First-principles data

[r2SCAN+rVV10] Sr2CoGe [R3m]: theoretical band-gap energy = 0.00 eV
[PBEsol+SOC] K2TaBr6 [Fm-3m]: theoretical band-gap energy = 0.00 eV
[HSE03] cinnabar-type mercury telluride, -2.4% axial strain in the [0001] direction: theoretical band-gap energy = 1.14 eV; vs experimental value: unstrained HgTe (F-43m): band gap = 0 eV (a semimetal, at an unstated temperature)
[HSE06] Sr3Tl [P4/mmm], at the lattice parameters of Sr3Al: theoretical band-gap energy = 0.00 eV
[PBEsol] In2BAl2N5 [I-4m2]: theoretical band-gap energy = 1.03 eV
[LDA] C24H15F6O8PSe8 [P-1]: theoretical band-gap energy = 0.00 eV
[PBEsol] LaYSbAs [R3m]: theoretical band-gap energy = 0.00 eV
[HSE06+D3(BJ)] ordered Zr0.5Ti0.5SeTe [P3m1], at 1.5 GPa: theoretical band-gap energy = 0.00 eV
[HSE12s] fcc iridium [Fm-3m]: theoretical band-gap energy = 0.00 eV; vs experimental value: band gap = 0 eV (a metal, no gap)
[r2SCAN+D3(BJ)] C6I2N4S2 [P21/c], at 6 GPa: theoretical band-gap energy = 0.31 eV
[PBEsol+DMFT] Mn4Pd8MgInBi2 [C2/m]: theoretical band-gap energy = 0.00 eV
[HSE06] Rh6Cu3AlIn2 [C2/m]: theoretical band-gap energy = 0.00 eV
[PBEsol] MgVF6 [I4/mmm]: theoretical band-gap energy = 0.00 eV
[PBEsol] Hf4CrN4 [I4/m]: theoretical band-gap energy = 0.00 eV
[SCAN] KTlCdZrS4 [I222]: theoretical band-gap energy = 2.89 eV
[DD-RSH-CAM] C20H16Cl4Cu4N4 [P-1]: theoretical band-gap energy = 4.69 eV